Calculated properties

PBEsol run on YFe5 in P6/mmm finished: lattice constant a = 4.898 Å, lattice constant c = 3.879 Å, density = 7.585 g/cm³, mean distance to the nearest neighbour = 2.471 Å, shortest distance from Fe to its first shell of neighbours = 2.400 Å, longest distance from Fe to its first shell of neighbours = 2.449 Å [measured: a = 4.87, c = 4.06 Å (diffraction)]
PET-OMat-S+D3(BJ) (machine-learned potential) run on Al4TeSe2S in P3m1 finished: elastic constant C44 = 6.10 GPa, Poisson's ratio (Hill average) = 0.263
PBEsol run on HfZrMo4N6 in P312 finished: elastic constant C33 = 766.3 GPa, elastic constant C44 = 264.8 GPa, Poisson's ratio (Hill average) = 0.234, longitudinal speed of sound in a polycrystal = 7.944 km/s, transverse speed of sound in a polycrystal = 4.681 km/s, elastic Debye temperature = 707.4 K
PBE run on Mg2AuCu3 in R-3m, +0.75% (0001) biaxial strain finished: volume = 16 Å³ per atom
r²SCAN run on HfSnTe2Se2 in C2 finished: mean electron mass = 0.54 electron masses
PET-OMat-S (machine-learned potential) run on MnPtNi in P3m1 (remark: not the ground state) finished: elastic constant C44 = 45.78 GPa, Poisson's ratio (Hill average) = 0.322, longitudinal speed of sound in a polycrystal = 4.067 km/s, transverse speed of sound in a polycrystal = 2.084 km/s, elastic Debye temperature = 290.9 K
SevenNet-0 (machine-learned potential) run on Na2Li2TeSe in R3m finished: elastic constant C44 = 12.66 GPa
PBE+D3(BJ) run on In3As2Sb in Imm2 (remark: doubtful) finished: shear modulus (Hill average) = 23.05 GPa, Young's modulus (Hill average) = 59.77 GPa, Poisson's ratio (Hill average) = 0.297, Vickers hardness (empirical estimate) = 3.480 GPa, longitudinal speed of sound in a polycrystal = 3.803 km/s, transverse speed of sound in a polycrystal = 2.045 km/s
HSE06@PBE run on CsRbCd2F6 in Fm-3m, uniaxially strained by +2% along [111] finished: calculated smallest direct gap = 5.083 eV
PBE run on AuSbTe2 in R3m, -1.5% (0001) biaxial strain (remark: doubtful) finished: energy relative to the unstrained cell = 1.382 meV/atom
PBE+U run on Na5Mn7O16 in P2/m finished: lattice constant a = 6.214 Å, lattice constant b = 5.966 Å, lattice constant c = 8.840 Å, β of the conventional cell = 92.30 °
PET-MAD-S 1.6 (machine-learned potential) run on NbSiC2 in P3m1 (remark: without LO-TO splitting) finished: top optical phonon = 829 cm⁻¹
r²SCAN run on InGaAlP3 in Cm finished: hole mass (harmonic mean over directions) = 0.290 m_e
PBE run on Zr2Fe3In3Sn in P6_3/mcm finished: net moment = 0.7 μB per atom
PBE run on delafossite silver aluminate in R-3m finished: static permittivity = 11
PBE run on beta-lead(II) fluoride, strained +1.5% in shear between [110] and [001] finished: energy relative to the unstrained cell = 0.248 meV/atom, shear stress = 0.302 GPa
MACE-MPA-0 (machine-learned potential) run on TaNb2CN2 in P-6m2 finished: shear modulus (Hill average) = 115.7 GPa, Young's modulus (Hill average) = 310.5 GPa, elastic constant C11 = 531.9 GPa, elastic constant C12 = 251.2 GPa, elastic constant C13 = 204.3 GPa, elastic constant C33 = 559.9 GPa
SevenNet-0 (machine-learned potential) run on LuGa2AlO6 in R3 finished: elastic constant C44 = 72.20 GPa, Poisson's ratio (Hill average) = 0.315, longitudinal speed of sound in a polycrystal = 6.384 km/s, transverse speed of sound in a polycrystal = 3.315 km/s, elastic Debye temperature = 505.0 K
PBEsol run on NaLiFe2P2 in P4mm, (001) in-plane biaxial strain of +1%, no out-of-plane cell relaxation finished: mean distance to the nearest neighbour = 2.396 Å, shortest distance from Na to its first shell of neighbours = 2.901 Å, longest distance from Na to its first shell of neighbours = 3.739 Å
PBE0@PBE run on In5Al3P7As in Cm finished: calculated smallest direct gap = 2.637 eV
r²SCAN run on Ga5P3As2 in R3m finished: hole mass (harmonic mean over directions) = 0.204 m_e
PBE run on Ba3ZrTi2O9 in Amm2, +3% (100) biaxial strain finished: longest distance from Ba to its first shell of neighbours = 3.370 Å, strain normal to the (100) plane = -1.972 %
PBE+U run on Gd12Co4GaAl in Immm finished: lattice constant a = 9.385 Å, lattice constant b = 9.666 Å, lattice constant c = 10.14 Å
PBE run on rock-salt scandium nitride in Fm-3m, (111) in-plane biaxial strain of +3%, no out-of-plane cell relaxation finished: energy relative to the unstrained cell = 30.05 meV/atom, mean in-plane stress, positive in tension = 13.36 GPa
PBE run on Al3In in Pm-3m, +1.5% (111) biaxial strain finished: lowest optical phonon at the zone centre (negative if imaginary) = 61.68 cm⁻¹
PBEsol run on In2GeSiO7 in Cm, +3% (001) biaxial strain (remark: doubtful) finished: hole mass (harmonic mean over directions) = 7.173 m_e
PBEsol run on SrAl2SnO6 in R32, under an applied pressure of 7.5 GPa finished: lattice constant a = 5.204 Å, lattice constant c = 12.78 Å, density = 5.923 g/cm³, mean distance to the nearest neighbour = 1.939 Å, mean distance from the Sr site to its 12 nearest neighbours = 2.634 Å
PBEsol run on SnGePb6 in P-42m, at 6 GPa finished: volume = 33 Å³ per atom
MACE-MPA-0 (machine-learned potential) run on Cd3In2GeO8 in Cm, uniaxially strained by -3% along [100] finished: energy relative to the unstrained cell = 5.572 meV/atom, uniaxial stress, positive in tension = -4.115 GPa
EAM (force field) run on Au in Fm-3m, -2.25% biaxial strain in the (001) plane finished: volume = 17 Å³ per atom [measured: unstrained Au (Fm-3m): volume 16.88 Å³/atom (293 K, diffraction)]
TPSS run on CdHgZn2S4 in Cm finished: hole mass (harmonic mean over directions) = 0.319 m_e
PBEsol run on K2NiF4-type Rb2ZnF4 in I4/mmm finished: volume = 17 Å³ per atom